First-principles data

crystal; symmetry; case; observed; functional; remark; result
Sn2MgO3; Cmme; -; -; LDA; -; average DOS within approximately ±0.4 eV of the Fermi level 0.070 states/eV per atom
ordered Mg0.5Hg0.5Te5; C2/m, #12; at 4 GPa; -; PBE+SOC; -; average DOS within approximately ±0.4 eV of the Fermi level 0.384 states/eV per atom
ZnMoS; Pnma, #62; lattice fixed to that of ZnBiS; -; GGA-PBEsol; -; average DOS within approximately ±0.4 eV of the Fermi level 0.504 states/eV per atom
half-Heusler HoPtBi; -; -; -; r²SCAN; doubtful: the average over energy may be far from the value at the Fermi level itself, and can even change the other way; average DOS within approximately ±0.4 eV of the Fermi level 1.237 states/eV per atom
NbMo3S7Se; Pm, #6; under biaxial strain of -1.5% in the (001) plane; -; GFN1-xTB (tight binding); doubtful: it relaxed to a cell whose proportions differ from the given one's by over 8%; "average DOS within approximately ±0.4 eV of the Fermi level 0.382 states/eV per atom; elastic strain energy 3.952 meV/atom; mean in-plane stress σ∥ (positive = tensile) -2.686 GPa"
HfSnTe4; Imma, #74; -; -; r²SCAN; -; average DOS within approximately ±0.4 eV of the Fermi level 0.447 states/eV per atom
GaB5N4As2; P3m1, #156; -; -; rev-vdW-DF2; doubtful; average DOS within approximately ±0.4 eV of the Fermi level 0.106 states/eV per atom
Cu6STe5; Pmm2, #25; under biaxial strain of +0.5% in the (001) plane; -; r²SCAN; -; average DOS within approximately ±0.4 eV of the Fermi level 0.476 states/eV per atom
Ti3V5C4; P3m1, #156; lattice fixed to that of Ti3Ta5C4; -; GGA-PBE; -; "average DOS within approximately ±0.4 eV of the Fermi level 0.903 states/eV per atom; near-EF spin polarization 2.57 %; largest local spin magnetic moment μ_spin 1.362 Bohr magnetons"
ordered Ge0.75Si1.25C; P3m1, #156; at 1.5 GPa; -; LDA; -; average DOS within approximately ±0.4 eV of the Fermi level 0.233 states/eV per atom
μ-Nb7Co6; -; -; -; RPBE; -; average DOS within approximately ±0.4 eV of the Fermi level 1.161 states/eV per atom
ordered WGe0.5Si1.5; Pm, #6; under uniaxial strain of +1.5% in the [001] direction; -; GGA-PBEsol; -; "average DOS within approximately ±0.4 eV of the Fermi level 0.163 states/eV per atom; elastic strain energy 4.138 meV/atom; uniaxial tensile stress (negative in compression) 6.352 GPa"
MgCr4S6; R-3; -; -; GGA-PBEsol; -; "average DOS within approximately ±0.4 eV of the Fermi level 0.536 states/eV per atom; near-EF spin polarization 2.00 %; largest local spin magnetic moment μ_spin 2.488 Bohr magnetons"
HfNbGe2O8; P-4m2, #115; -; -; optB88-vdW; -; average DOS within approximately ±0.4 eV of the Fermi level 0.174 states/eV per atom
Hf2Ta2TiSe10; P3m1, #156; under biaxial strain of +1% in the (0001) plane; -; PBE+D3(BJ); -; "average DOS within approximately ±0.4 eV of the Fermi level 0.359 states/eV per atom; elastic strain energy 1.826 meV/atom; mean in-plane stress σ∥ (positive = tensile) 1.343 GPa"
W2MoReS8; Cm, #8; under biaxial strain of +2% in the (100) plane; -; GFN1-xTB (tight binding); -; average DOS within approximately ±0.4 eV of the Fermi level 0.218 states/eV per atom
WMoP2I2; Pmc21, #26; under biaxial strain of -4.5% in the (010) plane; -; LDA; -; average DOS within approximately ±0.4 eV of the Fermi level 0.586 states/eV per atom
TiMn2; P63/mmc, #194; biaxially strained by -2.25% in the (0001) plane, cell otherwise fixed; -; rSCAN; -; average DOS within approximately ±0.4 eV of the Fermi level 1.149 states/eV per atom
Li2Ni3NbO8; P63mc, #186; under biaxial strain of -1.5% in the (0001) plane; -; GGA-PBE; doubtful: the average over energy may be far from the value at the Fermi level itself, and can even change the other way; "average DOS within approximately ±0.4 eV of the Fermi level 0.375 states/eV per atom; near-EF spin polarization 85.97 %"
HfTaSi2; Pmm2, #25; at 2.5 GPa; -; r²SCAN; -; average DOS within approximately ±0.4 eV of the Fermi level 0.422 states/eV per atom
YbC6; P63/mmc; -2.25% biaxial strain in the (0001) plane; -; PBE+D4; -; "average DOS within approximately ±0.4 eV of the Fermi level 0.196 states/eV per atom; elastic strain energy 28.94 meV/atom; mean in-plane stress σ∥ (positive = tensile) -21.00 GPa"
MnS2; Pa-3, #205; -; MnS2 (pyrite, Pa-3): ordered moment 5 μB (for Mn); LDA; -; "average DOS within approximately ±0.4 eV of the Fermi level 0.759 states/eV per atom; near-EF spin polarization -89.76 %; largest local spin magnetic moment μ_spin 0.986 Bohr magnetons"
TiNb3Ru8; P-4m2; on the lattice of TiNb3Co8; -; PW91; -; average DOS within approximately ±0.4 eV of the Fermi level 0.924 states/eV per atom
HfZr5N6; P-6m2; +2.4% biaxial strain in the (10-10) plane; -; GGA-PBEsol; -; "average DOS within approximately ±0.4 eV of the Fermi level 0.299 states/eV per atom; elastic strain energy 22.92 meV/atom; mean in-plane stress σ∥ (positive = tensile) 12.68 GPa"
Pd2LiBi; Pm-3m, #221; -; -; r²SCAN; -; average DOS within approximately ±0.4 eV of the Fermi level 0.354 states/eV per atom
Ti3PtSi4; P21/m; +2.4% uniaxial strain along [100]; -; GGA-PBEsol; -; average DOS within approximately ±0.4 eV of the Fermi level 0.520 states/eV per atom
Zr2Al3C4; P63/mmc, #194; under biaxial strain of -2% in the (11-20) plane; -; GGA-PBE; -; "average DOS within approximately ±0.4 eV of the Fermi level 0.112 states/eV per atom; elastic strain energy 12.84 meV/atom; mean in-plane stress σ∥ (positive = tensile) -8.669 GPa"
ordered Ta0.5Nb0.5C; Pmm2, #25; -; -; GGA-PBE; -; average DOS within approximately ±0.4 eV of the Fermi level 0.731 states/eV per atom
NbFe6Ge6; P6/mmm, #191; spin-polarized, FM; NbFe6Ge6 (P6/mmm): ordered moment 2.05 μB (for Fe, 2 K, powder neutron diffraction); r2SCAN+rVV10; -; "average DOS within approximately ±0.4 eV of the Fermi level 0.451 states/eV per atom; near-EF spin polarization -38.04 %; largest local spin magnetic moment μ_spin 2.496 Bohr magnetons"
Ca3Zn4As4; Immm, #71; at 5 GPa; -; GGA-PBE; -; average DOS within approximately ±0.4 eV of the Fermi level 0.160 states/eV per atom
Cr3PtN; Pm-3m; no spin; -; PW91; -; average DOS within approximately ±0.4 eV of the Fermi level 1.314 states/eV per atom
Chevrel-phase Mo6InSe8; R-3; -1% biaxial strain in the (0001) plane; -; GGA-PBEsol; -; "average DOS within approximately ±0.4 eV of the Fermi level 0.530 states/eV per atom; elastic strain energy 1.364 meV/atom; mean in-plane stress σ∥ (positive = tensile) -1.011 GPa"